HSE06 hybrid DFT predicts that a neutral H interstitial in Sr2Rh3CuGa4 in P-4m2 (30-atom cell) has a DOS within ~0.4 eV of EF of 0.403 states/eV per atom.

EV93 predicts that ThS2(111) surface in Fm-3m (11.4 Å thick) has an ionization potential of 5.91 eV.

PBEsol0 predicts that Al8PNAs2Bi2Sb2 in Pm (remark: doubtful: the cells may differ in a second way, such as a distortion that only some of them made, so their differences needn't come from the stated change) has a calculated band gap of 1.09 eV.

As measured, Sb2SeTe2 (R-3m) has a band gap of 0.34 eV (296 K, optical transmission). r2SCAN0 gives tetradymite-type Sb2SeTe2 in R-3m a calculated largest spacing between adjacent energy levels near the Fermi level of 0.550 eV and a calculated energy separation between the highest filled and lowest empty states of 0.550 eV.

DFT (PBEsol) predicts that the Zn_Ag defect in AgAu3La4 in Pm (1-in-4 replacement) has a DOS within ~0.4 eV of EF of 0.906 states/eV per atom.

r2SCAN meta-GGA gives Co3PtAl4 in P4/mmm a DOS within ~0.4 eV of EF of 0.452 states/eV per atom.

HSE06 hybrid DFT predicts that Zn2Ag2MgSr(11-20) surface in P-3m1 (6.8 Å thick) (remark: doubtful: it includes the strain energy of another functional's geometry) has a surface energy γ of 0.79 J m⁻².

SevenNet-l3i5 (machine-learned potential) predicts that CuGe2P3(010) surface in Imm2 (11.3 Å thick) has a surface energy γ of 0.76 J m⁻².

r2SCAN meta-GGA gives the (001) surface of ScTe2 in Immm (13.5 Å film) a work function Φ of 5.38 eV.

GAM gives a neutral Sn vacancy (site 2 of 3) in InAuNiSn in P3m1 (36-atom cell) a DOS within ~0.4 eV of EF of 0.454 states/eV per atom.

DFT-LDA gives In4AuTi5(110) surface in P4/mmm (8.3 Å thick) a DOS within ~0.2 eV of EF of 1.296 states/eV per atom.

PET-OMat-S (machine-learned potential) gives Au4PtY5(101) surface in P4/mmm (6.9 Å thick) a surface energy γ of 1.00 J m⁻².

SG4 predicts that the neutral W_Ti defect in AlMo4W2Ti in R-3m (cell size N_atoms = 32) has a DOS within ~0.4 eV of EF of 0.771 states/eV per atom.

DFT-LDA gives As substituting for Ti in TiSi2 in P3212 (1 in 9) a DOS within ~0.4 eV of EF of 0.421 states/eV per atom.

DFT (PBEsol) predicts that the (001) surface of Rh4Ni in Immm (13.2 Å film) has a surface energy γ of 2.82 J m⁻².

TASK predicts that GaSc2YO in Cmcm has a DOS within ~0.4 eV of EF of 0.638 states/eV per atom.

r2SCAN+D3(BJ) gives the neutral H_i defect in SnZrS2Te2 in P-3m1 (cell size N_atoms = 24) a DOS within ~0.4 eV of EF of 0.445 states/eV per atom.

DFT (PBEsol) predicts that a (10-10) thin film of Pd3Ti3Ge2Si (slab thickness of about 11 Å, indexed in the ordered cell, Ge atoms nearest the surface replaced with Pt) has a work function Φ of 4.26 eV.

r2SCAN+SOC predicts that the neutral Hg_Se defect (next to 1 Mg and 3 Zn) in ZnHgMgSe3 in P3m1 (24-site supercell, all Δμ = 0 relative to the elemental phases) has a formation energy E_f of 3.38 eV.

HSE06 hybrid DFT predicts that the neutral V_H defect in Cs4HClBr2 in P2/m (cell size N_atoms = 32) has an average nearest-neighbor outward relaxation at the defect site of 0.164 Å and a maximum host-atom displacement of 0.184 Å.

MACE-MPA-0+D3(BJ) (machine-learned potential) gives a sheet of VCdI4 in C2/m (1 layer) a cleavage energy Ecl of 0.23 J m⁻².

HSE06 hybrid DFT predicts that Ga3N2P in P31m has an average volume per atom of 14.0 Å³/atom.

DD-RSH-CAM gives tetragonal zircon VBiO4 in I41/amd a calculated largest spacing between adjacent energy levels near the Fermi level of 4.655 eV and a calculated energy separation between the highest filled and lowest empty states of 4.655 eV.

r2SCAN meta-GGA gives Mn substituting for Ga (3-fold site) in FeGa3 in P42/mnm (1 in 24) (remark: doubtful) a calculated largest spacing between adjacent energy levels near the Fermi level of 0.217 eV and a calculated energy separation between the highest filled and lowest empty states of 0.217 eV.

HSE06 hybrid DFT gives WMnAl2O8(010) surface in Cmmm (9.7 Å thick) a magnetic moment per atom of 0.25 μB/atom.

HSE06 hybrid DFT predicts that Bi2La3Se in P-3m1 has a DOS within ~0.2 eV of EF of 0.294 states/eV per atom.

r2SCAN meta-GGA predicts that ordered Ge1.5Sn1.5Pb in C2 (remark: doubtful: the cell and its end members may not have kept one structure) has an excess enthalpy over a mechanical mixture of Fmm2 Ge3Sn5 and Fmm2 Ge3Pb5 of 13.13 meV/atom.

DD-r2SCANH gives the F_N defect in pyrite PtN2 (1-in-16 replacement) (remark: doubtful: the moment doesn't fit the electron count, so bands are partly filled on this k-mesh) a calculated largest spacing between adjacent energy levels near the Fermi level of 0.325 eV, a calculated energy separation between the highest filled and lowest empty states of 0.000 eV, a net spin magnetisation per cell of 1.5 μ_B and a largest atomic spin magnetic moment of 0.638 μ_B.

DFT (PBEsol) predicts that a vanadium atom occupying a Ti lattice site in HfGa2-type Al2Ti (1-in-8 replacement) has a DOS within ~0.4 eV of EF of 0.502 states/eV per atom.

DFT (PBEsol) gives the neutral V_Pt defect in Zn2Pd9Pt in P4/mmm (48-site supercell, all Δμ = 0 relative to the elemental phases) a formation energy E_f of 1.40 eV.

r2SCAN+SOC predicts that Ga2Mg2Ca2Sr(11-20) surface in R-3m (12.1 Å thick) (remark: doubtful: it includes the strain energy of another functional's geometry) has a surface energy γ of 0.82 J m⁻².

PBEsol+DMFT predicts that the N_O defect (next to 2 Si) in V2Si2O7 in Fd-3m (1-in-28 replacement) has a maximum long-time d-shell magnetic moment in the paramagnetic phase of 1.988 μ_B and a maximum equal-time d-shell moment of 2.171 μ_B.